First-principles data

Crystal & Space group & System & Functional & Result & observed \\
\hline
delafossite YCuO$_2$ & R$\bar{3}$m, no. 166 & +1.2% biaxial strain in the (10-10) plane & HSE06 & unit-cell parameter a 3.507 angstrom; lattice parameter c 17.32 angstrom; density 4.926 g cm⁻³; mean nearest-neighbour distance 1.950 angstrom; shortest bond length from O to its first coordination sphere 1.841 angstrom; longest center-to-vertex distance in the O coordination polyhedron 1.841 angstrom & unstrained YCuO2 (3-layer polytype, R-3m): a = 3.53, c = 17.13 Å (powder) \\
tetragonal YRh$_2$GaSi & P4/nmm, no. 129 & - & PBEsol & unit-cell parameter a 4.054 angstrom; lattice parameter c 10.13 angstrom; density 7.832 g cm⁻³; mean nearest-neighbour distance 2.524 angstrom & - \\
tetragonal Al$_2$CS & P$\bar{4}$m2, no. 115 & - & r²SCAN & unit-cell parameter a 3.443 angstrom; lattice parameter c 5.131 angstrom; density 2.676 g cm⁻³; mean nearest-neighbour distance 2.068 angstrom & - \\
C14H12O8S4 & P-1 & - & r2SCAN+D3(BJ) & unit-cell parameter a 6.841 angstrom; b-axis lattice constant 7.753 angstrom; lattice parameter c 8.379 angstrom; density 1.728 g cm⁻³; mean nearest-neighbour distance 1.249 angstrom; shortest bond length from S to its first coordination sphere 1.736 angstrom & a = 6.867, b = 7.878, c = 8.434 Å (single crystal, 100 K, single-crystal X-ray diffraction, on the paper's own axes) \\
tetragonal ScHfCoZn & P4mm, no. 99 & spins alternating (100) planes & PBEsol & unit-cell parameter a 3.209 angstrom; lattice parameter c 6.343 angstrom; density 8.841 g cm⁻³; mean nearest-neighbour distance 2.717 angstrom & - \\
C6H6N4O2 & P-1 & -3% biaxial strain in the (001) plane & HSE06+D3 & unit-cell parameter a 4.869 angstrom; b-axis lattice constant 6.829 angstrom; lattice parameter c 10.34 angstrom; density 1.707 g cm⁻³; mean nearest-neighbour distance 1.150 angstrom; shortest bond length from N to its first coordination sphere 1.011 angstrom & C6H6N4O2 (P-1): a = 5.025, b = 7.098, c = 10.12 Å (single crystal, 153 K, single-crystal diffraction, on the paper's own axes) \\
orthorhombic BaSrRhH$_5$ & Imm2, no. 44 & +2.4% uniaxial strain along [100] & HSE06 & unit-cell parameter a 5.506 angstrom; b-axis lattice constant 5.547 angstrom; lattice parameter c 7.932 angstrom; density 4.564 g cm⁻³; mean nearest-neighbour distance 1.966 angstrom; shortest bond length from Rh to its first coordination sphere 1.679 angstrom & - \\
VRh & Cmmm & - & r²SCAN & unit-cell parameter a 5.738 angstrom; b-axis lattice constant 6.701 angstrom; lattice parameter c 2.794 angstrom; density 9.510 g cm⁻³; mean nearest-neighbour distance 2.487 angstrom; shortest bond length from V to its first coordination sphere 2.340 angstrom & - \\